Computed values

With r2SCAN+D3(BJ)+SOC, we obtain for Au$_{2}$SnTi (space group P4/mmm) a density of states N(E) averaged over approximately E$_{F}$ ± 0.4 eV of 0.639 states/eV per atom.

With r2SCAN-L, we obtain for a neutral Va$_{V}$ center (next to 8 V) in IrV$_{3}$ (space group Fm-3m) (32-atom simulation cell) a density of states N(E) averaged over approximately E$_{F}$ ± 0.4 eV of 0.799 states/eV per atom.

Calculations on Pb$_{5}$S$_{2}$SeTe$_{2}$(010) surface (space group C2/m) (t$_{film}$ = 6.5 Å) with PET-OMAD-S (machine-learned potential) yield a γ$_{surf}$ of 0.56 J/m2.

With PBEsol, we obtain for a neutral Vac$_{Sn}$ center in Ca$_{3}$F$_{2}$Sn (space group Cmcm) (24-atom simulation cell) (remark: doubtful: the moment doesn't fit the electron count, so bands are partly filled on this k-mesh) a total spin magnetic moment of the cell of 1.851 Bohr magnetons and a max. atomic spin moment m$_{s}$ of 0.039 Bohr magnetons.

Calculations on BGa$_{4}$P$_{5}$(11-20) surface (space group R3m) (t$_{film}$ = 7.4 Å) with HISS yield a calculated bandgap energy of 2.03 eV.

With PBEsol, we obtain for Fe$_{2}$Pt$_{2}$V (space group C2/m) (remark: doubtful) a bulk modulus B of 218 GPa.

With HSE06, we obtain for a neutral Vac$_{Te}$ center (site 2 of 3) in MgS$_{3}$Te$_{3}$Zn$_{5}$ (space group P3m1) (36-atom simulation cell) a calculated maximum bandgap in the neighbourhood of the Fermi energy of 0.989 eV and a calculated occupied-unoccupied gap of 0.989 eV.

Calculations on a neutral Sr-on-La antisite (site 1 of 2) in SrLa2ZrO6 (space group R3) (70-atom cell) with r2SCAN yield a total spin magnetic moment of the cell of 1 Bohr magnetons and a max. atomic spin moment m$_{s}$ of 0.085 Bohr magnetons.

With r2SCAN, we obtain for Na2YScSe4 (space group P2/m) a formation energy of -1.92 eV atom⁻¹.

Calculations on Ba2Rh (space group P42/mnm) with PBEsol yield a cell volume per atom of 38.4 Å^3/atom.

Calculations on a neutral Vac$_{Pt}$ center (site 3 of 4) in Pd$_{2}$Pt$_{9}$Zn (space group P4/mmm) (48-atom host supercell, chemical potentials taken from the elemental phases) with r2SCAN yield a defect formation energy of 1.24 eV.

Calculations on the (010) surface of Ti5Nb (space group Amm2) (8.2 Å film) with PBEsol yield a work function of 3.45 eV.

With HSE06, we obtain for a Pb$_{Al}$ center in AgAlO$_{4}$Zn$_{2}$ (space group I-42m) (on 1 of 4 sublattice sites) (remark: doubtful: the moment doesn't fit the electron count, so bands are partly filled on this k-mesh) a calculated maximum bandgap in the neighbourhood of the Fermi energy of 0.604 eV, a calculated occupied-unoccupied gap of 0.000 eV, a total spin magnetic moment of the cell of 0.750 Bohr magnetons and a max. atomic spin moment m$_{s}$ of 0.113 Bohr magnetons.

With r2SCAN+rVV10, we obtain for K2TiSnO6 (space group P4mm) a density of states N(E) averaged over approximately E$_{F}$ ± 0.4 eV of 0.381 states/eV per atom, a spin polarization near the Fermi level of -81.85 % and a max. atomic spin moment m$_{s}$ of 0.512 Bohr magnetons.

Calculations on C40 titanium disilicide(0001) surface (t$_{film}$ = 4.4 Å) with PBEsol+DMFT yield a calculated bandgap energy of 0.00 eV. Experimentally, bulk TiSi2 (Fddd) has a band gap of 0 eV (a metal, no gap).

Calculations on a Pb$_{Tl}$ center (site 1 of 2) in SbScTe$_{4}$Tl$_{2}$ (space group P2/m) (on 1 of 8 sublattice sites) with MS1 (remark: doubtful: it includes the strain energy of another functional's geometry) yield an energy of substitution of 0.56 eV.

With PET-MAD-S 1.6 (machine-learned potential), we obtain for Ga3NPSb (space group P3m1) a c$_{44}$ of 34.56 GPa, a ν (Hill average) of 0.332, a longitudinal wave velocity of the polycrystalline aggregate of 4.650 km/s, a speed of sound (shear waves, polycrystal) of 2.332 km/s and a Debye temperature derived from elastic moduli of 288.2 K.

With PBEsol, we obtain for Cu substituting for Pd (site 2 of 3) in La2Pd4BiSb3 (space group P-4m2) (1 in 16) an energy of substitution of 0.86 eV.

With r2SCAN, we obtain for Li substituting for Cu in ZrAuCu (space group P-6m2) (1 in 12) an energy of substitution of 0.09 eV.

With HSE06, we obtain for a Ba$_{Rb}$ center (6-fold site) in Br$_{6}$CdRb$_{4}$ (space group R-3c) (on 1 of 16 sublattice sites) a calculated maximum bandgap in the neighbourhood of the Fermi energy of 4.066 eV and a calculated occupied-unoccupied gap of 0.000 eV.

With PBEsol, we obtain for a neutral O$_{i}$ center in Co$_{3}$La$_{7}$Y (space group P3) (33-atom simulation cell) a density of states N(E) averaged over approximately E$_{F}$ ± 0.4 eV of 1.103 states/eV per atom.

Calculations on CsTeTl (space group P3m1) with PBEsol (remark: without LO-TO splitting) yield an ω$_{max}$(Γ) of 93 cm⁻¹.

With MACE-MPA-0+D3(BJ) (machine-learned potential), we obtain for a Bi$_{Nb}$ center in La$_{3}$NbO$_{7}$ (space group Cmcm) (on 1 of 4 sublattice sites) an energy of substitution of 6.04 eV.

Calculations on the (11-20) surface of MgCdSeTe (space group R3m) (8.8 Å film) with HISS+SOC yield a conduction band minimum below the vacuum level of 3.37 eV.

Calculations on a neutral Se$_{Sb}$ center in In$_{3}$SbSe$_{2}$ (space group I4/mmm) (30-atom host supercell, chemical potentials taken from the elemental phases) with LDA (remark: doubtful: it includes the strain energy of another functional's geometry) yield a defect formation energy of -0.66 eV.

With PET-OMat-S (machine-learned potential), we obtain for AuLiS$_{2}$(100) surface (space group C2/m) (t$_{film}$ = 13.4 Å) a γ$_{surf}$ of 0.14 J/m2.

With PBEsol, we obtain for a neutral C$_{i}$ center in CuRhV$_{6}$ (space group Pm-3) (32-atom simulation cell) a density of states N(E) averaged over approximately E$_{F}$ ± 0.4 eV of 1.054 states/eV per atom.

With rVV10, we obtain for Cl$_{2}$MnO$_{2}$Sn$_{2}$ (space group C2/m) (remark: not the ground state) a magnetization M of 0.71 μB per atom.

With r2SCANh, we obtain for Cd$_{2}$MgO$_{4}$Zn (space group C2/m) a calculated maximum bandgap in the neighbourhood of the Fermi energy of 2.016 eV and a calculated occupied-unoccupied gap of 2.016 eV.

Calculations on AlBNP (space group P3m1) with HSE06 yield a lattice parameter along the a axis of 3.150 Å, a c-axis lattice parameter of 5.298 Å, a D$_{calc}$ of 3.019 g/cm³, a ⟨d$_{NN}$⟩ of 1.765 Å and a minimum atomic pair distance r$_{min}$ of 1.596 Å.

With HISS, we obtain for As$_{2}$Se$_{3}$SiY$_{6}$ (space group C2/m) a density of states N(E) averaged over approximately E$_{F}$ ± 0.4 eV of 0.239 states/eV per atom.

Calculations on CuMg$_{3}$Y$_{2}$(10-10) surface (space group P6$_{3}$/mmc) (t$_{film}$ = 15.2 Å) with r2SCAN yield a ⟨d$_{NN}$⟩ of 2.984 Å, a film thickness measured between the outermost atomic centers of 13.75 Å and a minimum atomic pair distance r$_{min}$ of 2.739 Å.